Computed values

Compound & Symmetry & experiment & Theory & Volume [Å³/atom] \\
\hline
Ca2Ir2Ga & Immm & - & r2SCAN meta-GGA & 20.5 \\
Ag4SnSiS2Te4 & Cm & - & MS-B86bl & 28.7 \\
rhombohedral CsNaTlSb & R3m & - & DFT (PBEsol) & 38.0 \\
tetragonal CsIBrF & I4/mmm & - & DFT (PBEsol) & 34.8 \\
monoclinic W2Mo8Cr & C2/m & - & r2SCAN+rVV10 & 15.2 \\
hexagonal TiIrSi & P-62m & - & DFT (PBEsol) & 14.3 \\
orthorhombic Co6GaAl5 & Cmmm & - & r2SCAN+rVV10 & 11.2 \\
monoclinic Pb2MgCdSn2Se6 & C2 & - & r2SCAN meta-GGA & 26.4 \\
hexagonal YbAuIn & P-62m & volume 23.06 Å³/atom (293 K, diffraction) & DFT (PBEsol) & 22.3 \\
tetragonal Mg2SnSiAs4 & I-4 & - & DFT-LDA & 24.7 \\
orthorhombic TaNb3S8 & Imm2 & - & r2SCAN+D3(BJ) & 19.1 \\
monoclinic Ta6C5 & C2/m & - & r2SCAN+rVV10 & 11.9 \\
monoclinic CsRb3Ag2PAs & Pm & - & DFT (PBEsol) & 32.0 \\
orthorhombic MgLa3Al & Cmcm & - & DFT (PBEsol) & 29.0 \\
orthorhombic Ba4Pd2TeS & Imma & - & HSE06 hybrid DFT & 37.3 \\
orthorhombic InAlS3 & Cmc2_1 & - & rVV10 & 22.9 \\
monoclinic Ru2Co2NiSi10 & C2/m & - & PET-OMat-S (machine-learned potential) & 13.7 \\
Fe3PdNi6 & P21/m & - & EAM (force field) & 11.7 \\
monoclinic Mo4S2TeSe5 & Pm & - & rVV10 & 21.3 \\
monoclinic Zn2Ga2Al3 & C2/m & - & r2SCAN+SOC & 15.9 \\
orthorhombic LaNi2Zn5 & Immm & - & r2SCAN meta-GGA & 16.3 \\
tetragonal NaZnHgGaO4 & I-4 & - & DFT-LDA & 13.2 \\
hexagonal ZrSe2 & P6_3mc & - & rev-vdW-DF2 & 25.6 \\
tetragonal Hf4TaSb4 & I4/m & - & r2SCAN meta-GGA & 24.3 \\
Na3Bi & P-3c1 & - & DFT (PBEsol) & 30.5 \\
orthorhombic Mg2InPN4 & Pmn2_1 & - & r2SCAN meta-GGA & 11.9 \\
trigonal Co2PtTe6 & P-31m & - & PET-OMat-S (machine-learned potential) & 24.1 \\
GeSb3 & R-3m & - & r2SCAN meta-GGA & 28.9 \\
cubic LaYCu2 & Fm-3m & - & r2SCAN meta-GGA & 22.6 \\
monoclinic NiIr2Si2 & C2/m & - & BEEF-vdW & 13.8 \\
orthorhombic Pd6NiIn5 & Immm & - & PET-OMat-S (machine-learned potential) & 17.2 \\
orthorhombic Ta7Mo & Cmmm & - & SevenNet-l3i5 (machine-learned potential) & 18.0 \\